Task: estimate the PBE0@PBE result for strontium diiodide (001) (Pnma, no. 62) (t_film = 12.8 Å).
Answer: VBM depth below vacuum 7.91 eV

Task: estimate the vdW-DF result for CoPW (001) (Pnma, no. 62) (t_film = 13.4 Å).
Answer: surface energy 2.22 J/m²

Q: What does HSE06@PBE give for a neutral germanium-on-silicon antisite (Ge_Si) in Ge2N4Si (Cc, no. 9) (28-atom supercell)?
A: The computed largest gap near EF is 3.619 eV and the computed gap between the highest occupied and lowest unoccupied levels is 3.619 eV.

Task: estimate the HSE06 result for ordered Sc0.125Ga0.125Al0.75N (F-43m, no. 216) (remark: doubtful: it includes the strain energy of another functional's geometry).
Answer: mixing enthalpy with respect to P-43m GaAl3N4 and P-43m ScAl3N4 7.133 meV per atom

Task: estimate the LDA result for antimony at the tin position (Sb_Sn) in Ge6Si5Sn (C2, no. 5) (sublattice concentration 1/4) (remark: doubtful: it includes the strain energy of another functional's geometry).
Answer: energy of substitution 0.68 eV

Task: estimate the PBEsol result for a neutral potassium monovacancy (V_K) in KNaO3Ti (C2/c, no. 15) (36-atom supercell, referenced to the pure elements).
Answer: E_form 4.03 eV

Q: What does MACE-MPA-0+D3(BJ) (machine-learned potential) give for a neutral gallium monovacancy (V_Ga) in ordered In0.75Ga0.25P0.25As0.75 (R3m, no. 160) (32-atom supercell, referenced to the pure elements)?
A: The E_form is 2.42 eV.

Q: What does PBE+D3(BJ) give for a neutral S vacancy (site 4 of 4) in Ga2SeS (P3m1) (48-atom cell)?
A: The mean outward displacement of first-shell atoms from the defect site is -0.318 Å and the maximum host-atom displacement is 0.318 Å.

Q: What does rev-vdW-DF2 give for a neutral selenium-on-tellurium antisite (Se_Te) (site 1 of 3) in ordered W0.25Mo0.75Se1.25Te0.75 (P3m1, no. 156) (36-atom supercell)?
A: The computed largest gap near EF is 0.452 eV and the computed gap between the highest occupied and lowest unoccupied levels is 0.452 eV.

Task: estimate the PBE result for the (010) surface of FeB-type TiSi (Pnma) (7.2 Å film).
Answer: average DOS within approximately ±0.2 eV of the Fermi level 0.678 states/eV per atom

Q: What does PBE0 give for rock-salt strontium monoselenide (Fm-3m, no. 225)?
A: The computed largest gap near EF is 3.769 eV and the computed gap between the highest occupied and lowest unoccupied levels is 3.769 eV.
Experiment gives SrSe (Fm-3m) a band gap of 3.81 eV (NaCl structure, 2 K, indirect, X-Gamma).

Q: What does r²SCAN+D3(BJ) give for a free-standing 2D crystal of ordered GaTe0.5Se0.5 (R3m, no. 160) (3-layer) (remark: doubtful)?
A: The VBM depth below vacuum is 5.71 eV.

Task: estimate the LDA result for PtSi2Ti (100) (Pmn21, no. 31) (t_film = 5.4 Å).
Answer: WF 4.68 eV

Q: What does LDA give for B2 MnV?
A: The a is 2.810 Å, the crystallographic density Dx is 7.920 g/cm^3, the average nearest-neighbor distance is 2.434 Å and the shortest interatomic distance is 2.434 Å.
In experiments on it, a = 2.904 Å (powder, X-ray Debye-Scherrer).

Q: What does HSE06 give for bismuth antimonide (11-20) (R3m, no. 160) (t_film = 11.1 Å) (remark: doubtful: the step to a band edge, which was taken from another method's bands, may not hold here)?
A: The computed E_gap is 0.23 eV.

Q: What does LDA give for a free-standing 2D crystal of BiSbSeTe2 (R3m, no. 160) (3-layer) (remark: doubtful)?
A: The VBM depth below vacuum is 4.87 eV.

Q: What does MACE-MPA-0 (machine-learned potential) give for AlCoRhTi (P4mm, no. 99)?
A: The C44 is 92.17 GPa, the VRH Poisson's ratio is 0.322, the polycrystalline P-wave velocity is 6.309 km s⁻¹, the transverse sound velocity vt of the polycrystalline aggregate is 3.234 km s⁻¹ and the Debye temperature ΘD from the average sound velocity is 454.2 K.

Task: estimate the PBEsol result for P substituting for C in HfZr2CN2 (P-3m1) (1 in 4).
Answer: energy of substitution 1.22 eV

Task: estimate the PBE result for a neutral germanium monovacancy (V_Ge) in phenacite-type trigermanium tetranitride (42-atom supercell).
Answer: mean outward displacement of first-shell atoms from the defect site 0.014 Å and maximum host-atom displacement 0.321 Å

Task: estimate the PET-OMat-S (machine-learned potential) result for zinc monoselenide.
Answer: volume 23.6 Å^3/atom
Measurements on it find a volume of 22.76 Å³/atom (diffraction).

Task: estimate the PBEsol result for ordered AlAs0.5Sb0.5 (11-20) (R3m, no. 160) (t_film = 10.6 Å) (remark: doubtful: it includes the strain energy of another functional's geometry).
Answer: surface energy 0.65 J/m²

Q: What does PBEsol give for La substituting for Ca in CaPdF6 (R-3) (1 in 4) (remark: doubtful)?
A: The a is 5.251 Å and the ΔV/V (per-atom volumes) is 2.724 %.

Q: What does PBE give for Cd3SSeTe (11-20) (P3m1, no. 156) (t_film = 8.7 Å) (remark: doubtful: it includes the strain energy of another functional's geometry)?
A: The surface energy is 0.19 J/m².

Task: estimate the PBEsol result for S4SnW (Imma, no. 74).
Answer: average DOS within approximately ±0.4 eV of the Fermi level 0.384 states/eV per atom

Task: estimate the AM05 result for Ag9AuIn2 (P4/mmm, no. 123).
Answer: average DOS within approximately ±0.4 eV of the Fermi level 0.291 states/eV per atom

Q: What does optB86b-vdW give for a free-standing 2D crystal of MoSTe (P-3m1, no. 164) (3-layer) (remark: doubtful)?
A: The VBM depth below vacuum is 3.83 eV.

Q: What does PET-MAD-S 1.6 (machine-learned potential) give for ordered Ge1.5Sn1.5P3N (P-6, no. 174) (remark: doubtful: the cell and its end members may not have kept one structure)?
A: The mixing enthalpy with respect to P-6 Ge3Sn3N8 and P-6 Ge3Sn3P8 is -18.91 meV per atom.

Q: What does PBEsol give for N3NbTa2 (P-62m, no. 189)?
A: The volume is 11.2 Å^3/atom.

Task: estimate the EAM (force field) result for Ni3FePd5Co3 (P31m).
Answer: B0 159 GPa

Task: estimate the PET-MAD-S 1.6 (machine-learned potential) result for Cl5Li2Lu (100) (I4/m, no. 87) (t_film = 12.1 Å).
Answer: surface energy 0.44 J/m²

Task: estimate the PBE result for iodine at the sulfur position (I_S) in a sheet of SSeW (sublattice concentration 1/12).
Answer: a 3.265 Å, vertical distance between the top and bottom atoms 3.803 Å, ⟨d⟩ from the doped site to its 3 NNs 2.836 Å and ΔA_atom/A_atom 0.741 %

Q: What does LDA give for ordered WSi1.5Ge0.5 (010) (Amm2, no. 38) (t_film = 6.9 Å) (remark: doubtful: it includes the strain energy of another functional's geometry)?
A: The surface energy is 2.44 J/m².